wurtzite AlN, antimony replacing aluminum, 1×10²⁰ cm⁻³ of defects in the -2 charge state, neglecting phonon-carrier scattering by HSE06 (partly with r2SCAN force constants) + T-matrix and Boltzmann transport (remark: the same calculation in r2SCAN missed its lab check on dopants that give free carriers; from a small supercell, whose images affect the defect strongly) → average phonon-defect scattering rate at 2 THz due to the mass difference only 2.1 ns⁻¹, average phonon-defect scattering rate at 3 THz due to the mass difference only 19 ns⁻¹, average phonon-defect scattering rate at 4 THz due to the mass difference only 180 ns⁻¹, average phonon-defect scattering rate at 6 THz due to the mass difference only 140 ns⁻¹, average phonon-defect scattering rate at 8 THz due to the mass difference only 59 ns⁻¹, average phonon-defect scattering rate at 12 THz due to the mass difference only 70 ns⁻¹
MoO2I2 + N2H4 → MoO2(NH2NH)I + HI (gas-phase protonolysis) by ωB97X-D3(BJ) → TS entropy at 298 K and 1 bar relative to separated reactants (singlet pathway, step 1 of 2) -184.1 J/(mol K), zero-point correction to the barrier measured from the separated reactants for step 1 of 2 on the singlet pathway 2.9 kJ mol⁻¹
RuO4 adsorbed on a β-Si3N4(0001) surface terminated with 6.0 NH2 nm⁻² and 6.0 NH nm⁻², 0.67 intact molecules per nm² by r2SCAN+rVV10 (remark: the gap nearly closes, so it's sensitive to the cell and method) → Bader charge on the adsorbate (net, positive for electron loss) -0.31 e, adsorption-induced vacuum level shift 0.79 eV
a-InGaZnO4 at a low density of 5.24 g/cm³, hydroxyl's O at interstitial H (charge -1; with two electrons trapped on metals) by r2SCAN ΔSCF (remark: a learned potential made the glass; some sites may ionize in a larger cell; some sites aren't minima in HSE06; most sites include a lasting rearrangement of the glass; most sites are probably less stable than at charge +1) → O 1s XPS BE shift variability between sites (1 SD, n = 32) 0.41 eV
MeCHO adsorbed on α-cristobalite SiO2(101) with 4.9 single silanols per nm², 0.61 intact molecules per nm² by r2SCAN+rVV10 (remark: this method missed its lab check; at best metastable, as a reacted form is lower in r2SCAN+rVV10) → ΔE_ads (negative means binding) -0.74 eV
intermediate minimum on the potential energy surface for the gas-phase ligand exchange SiCl4 + AlH(CH3)2 → SiHCl3 + Al(CH3)2Cl, S = 0, new bonds formed and old bonds not yet broken by ωB97X-D3(BJ) → length of the Si–Cl bond that is cleaved in the reaction 2.21 Å, Si-Cl Mayer bond order (bond broken by the reaction) 0.79, length of the Al–H bond that is cleaved in the reaction 1.69 Å, Al-H Mayer bond order (bond broken by the reaction) 0.41, silicon–hydrogen distance for the bond that the reaction forms 1.63 Å, silicon-hydrogen bond order from Mayer analysis for the bond that the reaction forms 0.53
reaction Si3H8* → SiH3SiH2* + SiH3* on Si-terminated tetragonal MoSi2(112) precovered with 12.1 O per nm², simulation cell of 1.24 nm² in the surface plane by rev-vdW-DF2 (remark: this method missed its lab check on clean surfaces' barriers; the layer has a lower arrangement that the search missed; the surface itself rearranges; may include a further rebuilding of the surface; a lower path, on which other bonds change too, may exist; only an estimate, as no saddle converged) → transition-state level on the energy profile, with the gas-phase reactant as zero 0.45 eV
an O vacancy with added N near the interface of amorphous Al2O3 on amorphous InGaZnO4, 0.2 Å into the amorphous InGaZnO4 from interface 1 by r2SCAN meta-GGA (remark: one site in one model; a lower structure may be missing; includes a wider rearrangement of the stack; not checked against measurements) → passivation energy with respect to molecular N2 for EF at midgap of amorphous InGaZnO4 (exothermic < 0) 1.53 eV, reaction energy of passivation by NH3 with release of 3/2 H2, Fermi level at midgap of amorphous InGaZnO4 (negative = exothermic) 2.52 eV
F_O in a-Ga2O3, O site originally coordinated by three Ga atoms at 1.83, 1.90 and 1.93 Å by HSE06 hybrid DFT (remark: a learned potential made the glass; not checked against measurements; one site in one model) → O-vacancy filling reaction energy vs. ½F2 (q_empty = 0, q_filled = +1, EF at CBM, favorable below zero) -3.58 eV, O-vacancy filling reaction energy vs. ½F2 (q_empty = +2, q_filled = +1, EF at CBM, favorable below zero) -5.60 eV
gas-phase reaction ZrCl3(OMe) → ZrCl3 + OMe by PBE0-D3(BJ) (remark: not checked against measurements) → BDE at 298 K 466.5 kJ mol⁻¹, reaction entropy ΔSr (298 K, 1 bar) 163 J/(mol K)
gaseous Hf(NMe2)(OMe)3 by PBE0-D3(BJ) → dipole moment μ 0.46 D, E_HOMO -5.88 eV, calculated H-L gap 5.60 eV, zero-point correction 537.9 kJ mol⁻¹, S° at T = 298 K 583 J/(mol K), harmonic vibrational frequency of the most intense IR band 1225 cm⁻¹
gas-phase dissociative electron attachment e⁻ + Cu(PMe3) → Cu⁻ + PMe3 by ωB97M-V//ωB97X-D3(BJ) (remark: not checked against measurements) → reaction threshold energy from thermochemistry at 0 K -0.31 eV
(001) surface of CuCl2, reaction Cu(en)* + 2 Cl* → Cu vacancy + CuCl2(en)(g) (en = ethylenediamine) at a top Cu atom (originally bonded to 4 Cl), lateral cell area of 1.67 nm² by RPBE//r2SCAN+rVV10 (remark: not checked against measurements; a lower magnetic state may exist; its electronic state is in doubt) → energy required for desorption of the etch product 0.39 eV
amorphous HfO2 with 6.7 OH per nm², reaction O-H* + HfCp(NMe2)3 → O-Hf(C5H5)(NMe2)2* + HNMe2 (HfCp(NMe2)3 = (cyclopentadienyl)tris(dimethylamido)hafnium) at a full inhibitor layer of methanesulfonic acid (bound by MeSO3H + OH* → CH3SO3* + H2O; 4.2 per nm²), less one molecule per cell,, 1.19 nm² cell, gas at 10 Pa by transition-state theory on r2SCAN+rVV10 (remark: not checked against measurements; a spectator ligand has slipped on or left its metal; an unconfirmed saddle; one patch of a glass that a learned potential made; the reference layer relaxed to a lower form; with estimated vibrations) → base-10 logarithm of the per-site net rate in s⁻¹ at 150 °C, assuming no competing reactions -16.9, base-10 logarithm of the per-site net rate in s⁻¹ at 250 °C, assuming no competing reactions -15.1, base-10 logarithm of the per-site net rate in s⁻¹ at 350 °C, assuming no competing reactions -13.9
hydrogen at the Σ19 (116)[1-10] symmetric tilt boundary of body-centered cubic Mo, 1 solute atom per 0.61 nm² by RPBE (remark: only its sign in r2SCAN was checked against measurements) → Δ(2γ_int) per solute atom in the Rice-Wang model, solute at its most stable site on either fracture surface (negative = embrittling) -0.36 eV
phosphosilicate glass with one P to eight Si by r2SCAN+rVV10 (remark: the glass is a bond-switching model) → mass per unit volume 2.31 g/cm^3
amorphous In-Ga-Zn-O (In:Ga:Zn = 1:3:6), O atom (bonded to 2 In, 1 Ga and 1 Zn; 2.57 Å from the defect) at an O vacancy holding one H (charge +1; as H on metal; the missing O was bonded to 2 In, 1 Ga and 1 Zn; nearest metals In at 1.8 Å, Zn at 2.2 Å, Ga at 2.2 Å, In at 2.5 Å and Zn at 3.4 Å) by r2SCAN meta-GGA (remark: not checked against measurements; a learned potential made the glass; includes a lasting rearrangement of the glass; without the cell's charged background, about 0.2 eV higher per unit of positive charge; with the core hole its sign may differ) → initial-state contribution to the O 1s binding energy shift from the average over O atoms in the defect-free film -0.22 eV, initial-state contribution to the O 1s binding energy shift, referenced to the same atom with no defect present 0.29 eV
Al at the Σ13 (510)[001] symmetric tilt grain boundary in fcc Cu, one solute atom per 0.98 nm² by RPBE (remark: the same calculation in r2SCAN missed its lab check) → E_seg at the most favorable segregation site, relative to a substitutional site in bulk Cu (negative if bound) -0.08 eV
an extra Co atom in amorphous Al2O3, charge +3, mean over cells' lowest sites by r2SCAN meta-GGA (remark: a learned potential made the glass; an electronic state is unsure) → net Bader charge of Co 1.61 e, net magnetic moment (spin) 3.5 μB
added oxygen atom in amorphous W2N, one supercell, highest-energy transition state of the easiest percolating path, with W atoms at 1.94, 1.97 and 1.99 Å by r2SCAN meta-GGA (remark: a learned potential made the glass) → net Bader charge of the oxygen atom -1.19 e, approximate volume change per added O atom 14.2 Å^3, largest displacement of any host atom (here W) 0.45 Å
gas-phase DI channel e⁻ + ClO2F → 2e⁻ + ClO2⁺ + F by CCSD(T)//ωB97X-D3(BJ) (remark: not checked against measurements) → reaction threshold energy from thermochemistry at 0 K 12.45 eV
Ba-substituted perovskite SrTiO3 (1 Ba on Sr sites per 4 formula units), (001) film clamped to the lattice of SrMoO3, space group Pmm2 by r2SCAN+rVV10 (remark: not checked against measurements; for one orientation of the dopants) → effective co-ordination number of strontium 11.8, maximum displacement d_max of Sr from its ideal site 0.11 Å, mean distance between titanium and its coordinating neighbours 1.949 Å, d_min of Ti bonds 1.878 Å, effective co-ordination number of titanium 5.6, maximum displacement d_max of Ti from its ideal site 0.14 Å
the aqueous equilibrium [Pt(H2O)4]²⁺ + C6H5N3 ⇌ [Pt(C6H5N3)(H2O)3]²⁺ + H2O, ligand, in any protonation state: benzotriazole by DLPNO-CCSD(T)/CBS//B3LYP-D4 plus ωB97M-V/SMD solvation with no outer waters (remark: the same calculation in ωB97M-V/SMD missed its lab check; the method's mean absolute error on like measurements is 9.5 log units) → base-10 logarithm of the binding constant K at 25 °C 12.0
monoclinic ZrO2, oxygen vacancy next to magnesium replacing zirconium, charge 0, on the O site with 3 Zr at 2.05 to 2.16 Å, atom: Mg with 6 O at 2.03 to 2.28 Å, part of the defect by r2SCAN meta-GGA → net Bader charge on Mg in the ground state 1.70 e
P42/nmc tetragonal ZrO2, Ba on 6.25% of cation sites, compensating O vacancies on 3.12% of O sites, in-plane lattice fixed to the polar phase's (111) plane at +2% biaxial strain, most stable orientation of this phase, one Zr30Ba2O62 special quasirandom structure by DFT-LDA (remark: not checked against measurements; the tetragonal cell is distorted, and is tetragonal only on average) → short lattice constant of the pseudocubic cell 5.108 Å, median of the three pseudocubic lattice parameters 5.129 Å, pseudocubic long-axis length 5.180 Å
otherwise H-covered Ge(110), band of the Si-H stretch of SiH2 bonded to C and Ge (2 modes per cell) at the reacting site after the step SiH3CH3(g) → SiH2CH3* + H* (at two bonded surface atoms (bare Ge and bare Ge)), 1.4 nm² cell by r2SCAN+rVV10 (remark: not checked against measurements; this method's intensities are noisy on Si and Ge, and weak ones by twofold or more; the product may have lower forms) → absolute IR intensity A per cell (E-field perpendicular to the surface) 3.0 km/mol
elementary step CH3NC* → CH2NC* + H* at the Al/Rh-terminated (110) surface of RhAl by optB88-vdW//rev-vdW-DF2 (remark: the same calculation in rev-vdW-DF2 missed its lab check; the barrier may be too low, as DFT didn't follow the whole path) → reaction barrier measured from the adsorbed reactant 1.44 eV
Al2Pt [#225], interstitial nitrogen (N_i) diffusion by RPBE + harmonic transition-state theory on rescaled r2SCAN geometries and vibrations (remark: not checked against measurements; a lower, broken-up form of the interstitial isn't counted) → log10 diffusivity (m²/s, T = 100 °C) -11.9, log10 diffusivity (m²/s, T = 400 °C) -9.4, log10 diffusivity (m²/s, T = 800 °C) -8.3, Arrhenius activation energy Ea of diffusion at 400 °C 0.41 eV, log₁₀ of the diffusivity prefactor in m²/s at 400 °C -6.4
gaseous FeF2(CO)3, name: tricarbonyldifluoroiron by ωB97X-D3(BJ) → Hirshfeld atomic charge of Fe 0.31 e, net charge on each F atom from Hirshfeld population analysis -0.37 e, lowest net charge of one carbonyl ligand from Hirshfeld population analysis 0.14 e, highest Hirshfeld charge on any carbonyl ligand 0.15 e, Hirshfeld spin population ρ_spin(Fe) 3.61, Hirshfeld spin on each F 0.15
Si–O bond cleavage in the low-k organosilicate cluster model Si(CH3)3–OSiH3 by OH⁻ with N(CH3)4⁺ in aqueous solution, 3 more waters included explicitly, 1 mol dm⁻³ etchant with its components already associated, proceeds associatively by LC-ωPBE-D3(BJ)/SMD//B3LYP-D4 (remark: this method missed its lab check) → effective activation Gibbs energy at 25 °C (maximum rise above the lowest preceding minimum, reactants included) 75.2 kJ mol⁻¹, log10 of the pseudo-first-order Eyring rate constant per bond in s⁻¹ at 25 °C and 1 mol/L preassociated etchant -0.4
gaseous CF3SF5, name: trifluoromethylsulfur pentafluoride by ωB97X-D3(BJ) → Hirshfeld q_min(F) -0.10 e, highest net charge on an individual fluorine atom from Hirshfeld population analysis -0.06 e, Hirshfeld atomic charge of C 0.18 e, Hirshfeld atomic charge of S 0.51 e
Mo2N [#141] by PBEsol on r2SCAN geometries → formation enthalpy -0.4 eV atom⁻¹; vs expt.: formation enthalpy = -81.89 kJ/mol (powder, 298 K, combustion calorimetry)